DFT results

When cubic lithium bismuthide is calculated with PW91, the G<sub>VRH</sub> is 23.43 GPa, the Hill Young's modulus E<sub>H</sub> is 55.37 GPa, the elastic stiffness coefficient c<sub>11</sub> is 41.74 GPa, the elastic stiffness coefficient c<sub>12</sub> is 22.63 GPa and the elastic stiffness coefficient c<sub>44</sub> is 42.03 GPa.
When Li<sub>2</sub>NbO<sub>6</sub>Ta in R-3 (+2.4% biaxial strain in the (0001) plane) is calculated with DFT (PBEsol), the V/N is 10.9 Å^3/atom.
Measurements on Pd3Fe (Pm-3m) find a C11 of 206 GPa (L12 ordered (Cu3Au type), 80 K). When L12 Pd3Fe in Pm-3m is calculated with revPBE, the DOS near E<sub>F</sub> (about ±0.2 eV) is 0.756 states/eV per atom, the avg. Fermi velocity v<sub>F</sub> is 3.208 10⁵ m/s, the spin polarization ratio near the Fermi energy is -46.57 %, the G<sub>VRH</sub> is 67.55 GPa, the Hill Young's modulus E<sub>H</sub> is 178.3 GPa and the elastic stiffness coefficient c<sub>11</sub> is 218.3 GPa.
When NaCl-type gallium(II) telluride is calculated with rev-vdW-DF2, the DOS near E<sub>F</sub> (about ±0.2 eV) is 0.412 states/eV per atom and the avg. Fermi velocity v<sub>F</sub> is 11.09 10⁵ m/s.
When Mo<sub>2</sub>S<sub>3</sub>Se in P3m1 (+2.4% shear strain between [11-20] and [0001]) is calculated with PET-OMAD-S+D3(BJ) (machine-learned potential), the energy relative to the unstrained structure is 0.742 meV/atom and the shear stress σ<sub>s</sub> is 0.574 GPa.
When a 2D sheet of niobium diselenide (on the lattice of MoSe2) is calculated with revPBE, the DOS near E<sub>F</sub> (about ±0.2 eV) is 0.934 states/eV per atom.
When Cd<sub>4</sub>Mg<sub>2</sub>Se<sub>7</sub>Zn in R3m is calculated with PET-OMAD-S (machine-learned potential), the bulk modulus K is 51 GPa.
When InGaAs2 in P3m1 (+1.5% biaxial strain in the (11-20) plane, other dimensions held) is calculated with PET-MAD-S 1.6 (machine-learned potential) (remark: without LO-TO splitting), the maximum zone-center phonon frequency (no LO-TO splitting) is 232 cm⁻¹.
When Zr4C3N in R-3m is calculated with r2SCAN meta-GGA, the DOS near E<sub>F</sub> (about ±0.2 eV) is 0.154 states/eV per atom.
We ran DFT (PBE) on CoGaS<sub>7</sub>Tb<sub>3</sub> in P6<sub>3</sub> and found that its E<sub>f</sub> is -1.76 eV per atom.
When HfPtSe<sub>2</sub>Te<sub>2</sub> in Pm is calculated with optB88-vdW, the DOS near E<sub>F</sub> (about ±0.2 eV) is 0.190 states/eV per atom.
When MoS<sub>4</sub>Ti in P-6m2 is calculated with PBE+D3(BJ), the E<sub>f</sub> is -1.12 eV per atom.